Crystal & Symmetry & System & lab value & Functional & Result \\
\hline
Pt5InP & P4/mmm, no. 123 & Zn atom occupying an In lattice site, substituted fraction x = 1/4 & - & PBE & DOS within ~0.4 eV of E_F 0.265 states/eV per atom \\
TiO2 & - & (001) film, about 9 Å thick, with Se for the outermost O & - & HSE06 & E_vac − E_CBM 4.63 eV \\
BaHg & Pm-3m, no. 221 & neutral vacancy on the Hg sublattice, 32 atoms per supercell & - & vdW-DF2 & DOS within ~0.4 eV of E_F 0.732 states/eV per atom \\
ordered Mg0.75Zn0.25S & P-6m2, no. 187 & (11-20) surface plane, 4.2-Å-thick slab & - & PBEsol & E_vac − E_CBM 3.34 eV \\
hcp Al & P6_3/mmc, no. 194 & - & Al (Fm-3m): volume 16.41 Å³/atom (diffraction) & r2SCAN & cell volume per atom 16.0 Å3/atom \\
MnNbAs2 & - & slab cut parallel to the (10-10) plane, thickness ~9 Å, Bi replacing the outermost As atoms & - & PBE & net magnetic moment μ 0.91 μ_B/atom \\
Ta6C2N & P312, no. 149 & - & - & PET-MAD-S 1.6 (machine-learned potential) & cell volume per atom 13.6 Å3/atom \\
ordered Sn0.375Si0.125Ge0.5 & P3m1, no. 156 & neutral vacancy on the Ge sublattice (site 2 of 4), 32-atom cell, chemical potentials of the pure elements & - & SevenNet-l3i5 (machine-learned potential) & defect formation energy 0.78 eV \\